According to PBEsol ΔSCF on r²SCAN+rVV10 geometries, an S atom (bonded to H and C, and to Hf of the surface; donating an H bond to O) of intact adsorbed HexSH on surface-hydroxylated m-HfO₂(1̄11) (2.3 OH_t and 2.3 OH_br per nm²) (coverage 0.76 per nm²) (remark: its lab check passed, but had no case like this) has a core-level S 2p3/2 binding energy (from the vacuum level of the adsorbate-free surface, calibrated to one measured line) of 168.25 eV.
According to RPBE//rev-vdW-DF2, the reaction Ru(C2H5)Cp(CO)2* → Ru(cyclo[CCHCHCHCH])(C2H5)(CO)2* + H* on Ru(0001) precovered with 5.0 O per nm² (1.59 nm² cell) (remark: the reactant is unbound in this method, so this means little) has an activation barrier from the adsorbed reactant of 0.69 eV.
At the DD-RSH-CAM level, the point defect W_{Ge} in quartz-type GeO₂ shows a distance from the W atom to its nearest neighbour, O (charge +2) of 1.75 Å, a displacement of the W atom from the lattice site (charge +2) of 0.02 Å, a distance from the W atom to its nearest neighbour, O (charge +1) of 1.81 Å, a displacement of the W atom from the lattice site (charge +1) of 0.01 Å, a distance from the W atom to its nearest neighbour, O (charge 0) of 1.89 Å and a displacement of the W atom from the lattice site (charge 0) of 0.05 Å.
According to PBE0-D4//rev-vdW-DF2, solid Co(C8H12)(C7H7O) (C8H12 has SMILES CC1=C(C)C(C)=C1C, C7H7O has SMILES CC([O-])=C1C=CC=C1) (molecular crystal, space group P-1, 2 formula units per primitive cell) (remark: the same calculation in rev-vdW-DF2 missed its lab check on differences between like compounds) has a static sublimation energy (no vibrations) of 96.8 kJ/mol, a sublimation enthalpy at 298 K (estimated as the static energy minus 2RT) of 91.8 kJ/mol and a D4 dispersion part of the static sublimation energy of 96.3 kJ/mol.
At the rev-vdW-DF2 level, scission of the bond between Al and CH₃CH(CH₂)CH₃ in Al(CH₃CH(CH₂)CH₃)2(acac)* giving Al(CH₃CH(CH₂)CH₃)(acac)* + CH₃CH(CH₂)CH₃* on the Al/Ir-terminated IrAl(110) slab (acac: acetylacetonate) (remark: this method puts whole depositions too far uphill) shows a reaction energy (each species adsorbed separately) of -1.04 eV.
At the r²SCAN-D4//ωB97X-D3(BJ) level, gaseous WClBr4 (name: tetrabromochlorotungsten) (remark: not checked against measurements) shows a vertical ionization energy of 8.11 eV, an adiabatic ionization energy of 8.04 eV, a vertical electron affinity of 2.96 eV, an adiabatic electron affinity of 3.23 eV and an anion vertical detachment energy of 3.28 eV.
At the transition-state theory on r²SCAN+rVV10 level, tetrakis(dimethylamido)hafnium adsorbed on a full inhibitor layer of bis(dimethylamino)dimethylsilane (bound by SiMe2(NMe2)2 → SiC4H12N* + C2H6N*; 1.1 per nm²), less one molecule per cell, on clean (100) surface of TiN (1.78 nm² cell) (remark: not checked against measurements; with estimated vibrations) shows a Arrhenius activation energy of molecular desorption (250 °C) of 3.10 eV, a log10 of the prefactor of molecular desorption in s⁻¹ (250 °C) of 24.4, a log10 of the rate constant of molecular desorption in s⁻¹ (150 °C) of -12.6, a log10 of the rate constant of molecular desorption in s⁻¹ (250 °C) of -5.5 and a log10 of the rate constant of molecular desorption in s⁻¹ (350 °C) of -0.7.
According to detailed balance with unit sticking on optB88-vdW//rev-vdW-DF2, Si₂H₆ adsorbed on Ru/Si-terminated CsCl-type RuSi(110) (remark: the same calculation in rev-vdW-DF2 missed its lab check on binding energies; an adsorbate has partly split) has a log10 of the desorption rate constant in s⁻¹ (200 °C) of -9.0, a log10 of the desorption rate constant in s⁻¹ (300 °C) of -4.3 and a log10 of the desorption rate constant in s⁻¹ (400 °C) of -1.1.
According to optB88-vdW on rev-vdW-DF2 geometries, an ordered monolayer of the aminosilane C10H16F9NSi (O-H* + R-SiMe2(NMe2) → O-SiMe2R* + HNMe2, R = 1H,1H,2H,2H-perfluorohexyl) on α-cristobalite SiO2(101) with 4.9 single silanols per nm² (2.45 molecules per nm², 2 per cell) (remark: not checked against measurements) has a reaction energy per molecule (from the uncoated surface and the gas, negative if favourable) of -1.48 eV.
At the scalar-relativistic r²SCAN level, the Sc + Ta system (two neutral atoms in free space) (lowest electronic state found, the interaction energy over the bare nuclei's repulsion) (remark: not checked against measurements) shows a screening function (0.3 Å apart) of 0.118, a screening function (0.35 Å apart) of 0.0916, a screening function (0.4 Å apart) of 0.0716, a screening function (0.45 Å apart) of 0.0562, a screening function (0.5 Å apart) of 0.0446 and a screening function (0.6 Å apart) of 0.0293.
According to r2SCAN meta-GGA, Cu substituting for Si at the coincidence interface of tetragonal MoSi2(110) with Ti-terminated TiN(111) (one solute atom per 0.71 nm², matched at 4:9 surface cells, rotated by 0.1°, TiN strained by 0.9% and 0.6%) (remark: not checked against measurements; an idealized interface, with no sites tried inside the TiN) has a segregation energy from a substitutional site in bulk MoSi2 (negative if bound) (most stable site) of -0.69 eV.
According to HISS, hydrogen interstitial (H_i) in amorphous In-Ga oxide with In:Ga = 1:2 (remark: a learned potential made the glass; not checked against measurements; some of its traps are shallow in r2SCAN, and may ionise in a larger cell) has a standard deviation over sites of the energy as a hydroxyl beside two trapped electrons less that as a hydride (charge -1) of 0.40 eV.
At the r2SCAN meta-GGA level, migration of the N_{C}–V_{C} pair in β-SiC (path: the lowest for long-range travel, charge +2) (remark: the pair may not be bound; not checked against measurements) shows a migration barrier of 4.51 eV.
According to rev-vdW-DF2 on r²SCAN+rVV10 geometries, the reaction Si-O + H2O → Si-OH + H-O of one molecule with one Si-O bond in FSG (SiOF) with 7 at.% F (modeled as Si₃₆F₈O₆₈) (at one 1.63 Å bond picked as typical, with the attacked Si bonded to 4 O, and the leaving O to 2 Si at an angle of 130° to the bond) (remark: the same calculation in r2SCAN+rVV10 missed its lab check on reaction energies; the glass is a bond-switching model) has a reaction energy (from the free gas and the empty glass, negative if favourable) of 0.42 eV.
According to r2SCAN meta-GGA, the (Ge_{Si} + Hᵢ) complex in diamond cubic Si (Fd3̄m) (net spin 1 μB at charge 0 and 0 μB at charge -1, in a metastable form at charge 0) (remark: one charge is never the lowest (negative U); this method missed its lab check) has a transition level above valence band (0/-1) of 0.24 eV and a transition level below conduction band (0/-1) of 0.54 eV.
According to HSE06 hybrid DFT, an O atom (bonded to 3 Al at 1.76 to 1.93 Å; 4.4 Å from the defect's centre; 1.4 Å into the amorphous Al2O3 from the interface at the N face (000-1) of Al0.25Ga0.75N) at an O vacancy (charge +2; 1.1 Å into the amorphous Al2O3 from the interface at the N face (000-1) of Al0.25Ga0.75N) in a stack of Al₂O₃/Al₀.₂₅Ga₀.₇₅N(0001) interface (remark: one small model of the interface; the glass has partly ordered; includes a wider rearrangement of the stack) has an intrinsic-atomic-orbital (IAO) charge of O (ground state) of -0.91 e.
At the r²SCAN+rVV10 on r²SCAN geometries level, an excess Cu atom in non-crystalline Na₂Si₂O₅ (charge 0, mean over cells) (remark: not checked against measurements; a learned potential made the glass; a lower path may be missing; charge or spin leaves the guest in some cells) shows a barrier to migrate 10 Å from its lowest site of 1.25 eV.
According to HSE06 hybrid DFT, the point defect Be_{In} in GaInZnO₄ (R3m) (remark: the carriers may be the host's own; a charge may not be stable; not checked against measurements) has a highest stable charge of 3 e.
According to ωB97X-D3(BJ), the gas-phase addition reaction of OsO₄ with SiH₄ giving OsO₃(SiH₃)(OH) has a Hirshfeld charge on the Os in the first reactant of 0.97 e, a H-Si distance (reacting bond in the second reactant) of 1.48 Å and a H-Si Mayer bond order (reacting bond in the second reactant) of 0.96.
At the r2SCAN meta-GGA level, interstitial N at the (112)[1-10] symmetric tilt grain boundary in C11b WSi2 (one solute atom per 0.82 nm²) (remark: not checked against measurements) shows a Rice-Wang change in the work of separation per solute atom (negative if embrittling) (solute left where the cleavage finds it) of -2.05 eV, a change in the work of separation per area (solute left where the cleavage finds it) of -0.40 J/m² and a free-surface segregation energy from an interstitial site in bulk WSi2 (negative if bound) (solute left where the cleavage finds it) of -3.59 eV.
In the lab, YC2 (I4/mmm) shows a = 3.677, c = 6.188 Å (diffraction). According to RPBE, tetragonal YC₂ has a lattice constant a of 3.717 Å and a lattice constant c of 6.223 Å.
According to B3LYP-D4/C-PCM with no outer waters, aqueous [Ni(NH3)(H2O)5]²⁺ (octahedral, triplet) has a highest harmonic wavenumber of 3827 cm-1.
At the rev-vdW-DF2 level, Mo₅Si₃(100) (I4/mcm) (outer planes as cut: Si2/Mo2/Mo2/Si2 at depths of 0.0/0.6/1.0/1.6 Å, axes: 9.7 × 9.7 × 4.9 Å) (remark: not checked against measurements) shows a surface energy (at mid-range chemical potentials) of 2.57 J/m2, a surface energy (Si-poor limit) of 2.59 J/m2 and a surface energy (Si-rich limit) of 2.55 J/m2.
At the CCSD(T)//ωB97X-D3(BJ) level, Cl atom elimination from GeH₂FCl upon gas-phase electron capture to leave the GeH₂F⁻ anion (remark: not checked against measurements) shows a thermochemical threshold energy at 0 K of 2.18 eV.